When an atomically thin sheet of HfS2Se2Sn is calculated with DFT-HSE06, the calculated smallest direct gap is 1.325 eV.

We ran HSE06@PBE on Br3ClK4 (Im-3m) and found that its calculated smallest direct gap is 5.443 eV.

We ran DFT-PBEsol on Ga3InO6 (Cm) (+2% equibiaxial strain in (010)) and found that its calculated smallest direct gap is 1.729 eV. Experiment gives In0.5Ga1.5O3 (alloy, monoclinic beta-Ga2O3 type (dominant), C2/m) a band gap of 4.55 eV (film).

When Al2As3Ga2Sb (Amm2) (+0.75% uniaxial deformation along [010]) is calculated with DFT-HSE06, the calculated smallest direct gap is 1.157 eV.

We ran DFT-PBE on hexagonal La2O3 (P-3m1) (-0.8% biaxial strain in the (0001) plane) and found that its calculated smallest direct gap is 3.970 eV. Experiment gives La2O3 (C-form, Ia-3) an optical gap of 5.6 eV (film, onset of strong absorption, UV absorption edge).

When rock-salt ScN (Fm-3m) is calculated with RPBE (remark: doubtful: the gap is so narrow that the bands may be crossed or inverted), the calculated smallest direct gap is 1.010 eV. Experimentally, ScN (Fm-3m) has a smallest direct gap of 2.1 eV (rock-salt).

We ran GW (G₀W₀@PBE) on GaAl2Sb3 (P3m1) and found that its calculated smallest direct gap is 0.805 eV.

We ran DFT-PBEsol on CdGe2N4Sn (Cm) (constrained to the SnZnGe2N4 lattice) and found that its calculated smallest direct gap is 0.649 eV.

We ran PBE+D3(BJ) on Ga4S2SeTe (P3m1) and found that its calculated smallest direct gap is 0.413 eV.

When I2Li4PbSe2 (P4/mmm) is calculated with HSE06@PBE, the calculated smallest direct gap is 1.422 eV.

We ran PBE+D3(BJ) on MgO2Zn (Pmn21) and found that its calculated smallest direct gap is 1.836 eV. As measured, MgO2Zn (alloy, P63mc) has a band gap of 4.5 eV (film).

We ran PBE+D3(BJ) on AlAs4Ga4Sb (I-4m2) and found that its calculated smallest direct gap is 0.421 eV.